Task: estimate the PET-OMAD-S (machine-learned potential) result for Ta3W5 (I-4m2) (remark: without LO-TO splitting).
Answer: highest phonon wavenumber at q = 0 (without LO–TO splitting) 202 cm-1

Q: What does PET-OMat-S+D3(BJ) (machine-learned potential) give for hafnium dioxide (Pmn21)?
A: The cell volume per atom is 11.1 Å³/atom.
Experiment gives HfO2 (P21/c) a volume of 11.53 Å³/atom (diffraction).

Q: What does PBEsol give for ZrMoN (P4/nmm) (+0.5% uniaxial strain along [110])?
A: The λe-ph is 0.474 and the electronic mean free path ℓ at room temperature is 7.407 nm.

Task: estimate the r²SCAN result for AlB2AsPSb (Cm) (remark: doubtful).
Answer: electron effective mass 0.39 m₀

Task: estimate the optB88-vdW result for Nb2Mo2CN3 (Pm).
Answer: density of states within about 0.2 eV of the Fermi energy 0.256 states/eV per atom

Task: estimate the MACE-MPA-0 (machine-learned potential) result for LaCuNiP2 (I-4m2).
Answer: ΔHf -0.87 eV per atom

Q: What does SG4 give for potassium germyl (P21/m)?
A: The ΔHf is -0.09 eV per atom.

Task: estimate the PBEsol result for FeTaF6 (Fm-3m) (+2% uniaxial strain along [001], other dimensions held) (remark: without LO-TO splitting).
Answer: highest phonon wavenumber at q = 0 (without LO–TO splitting) 569 cm-1

Q: What does optPBE-vdW give for ordered Ga0.25Al0.75As0.5P0.25Sb0.25 (Cm)?
A: The cell volume per atom is 24.6 Å³/atom.

Task: estimate the TM result for AuGeAs2 (C2/m).
Answer: density of states within about 0.2 eV of the Fermi energy 0.334 states/eV per atom and ⟨vF⟩ 9.108 10⁵ m/s

Task: estimate the PBEsol result for InGa2P2Bi (Cm).
Answer: bulk modulus K 61 GPa

Task: estimate the r²SCAN result for ordered Rb0.8Na0.2H (R-3m) (remark: doubtful).
Answer: electron effective mass 0.50 m₀

Q: What does HSE06 give for Mo2GaC (P63/mmc) (on the lattice of Hf2GaC)?
A: The theoretical energy gap is 0.00 eV.
As measured, unstrained Mo2GaC (MAX phase) has a band gap of 0 eV (a metal, no gap).

Task: estimate the PET-OMat-S (machine-learned potential) result for Ca4N2HI (R-3m).
Answer: ΔHf -1.02 eV per atom

Q: What does vdW-DF-C09 give for ordered SnS0.25Se0.75 (R-3m) (-3.6% uniaxial strain along [1-100]) (remark: without LO-TO splitting)?
A: The highest phonon wavenumber at q = 0 (without LO–TO splitting) is 209 cm-1.

Q: What does r²SCAN give for Ir2CoNi (C2/m) (-0.75% uniaxial strain along [100])?
A: The magnetization M is 0.92 μ_B/atom.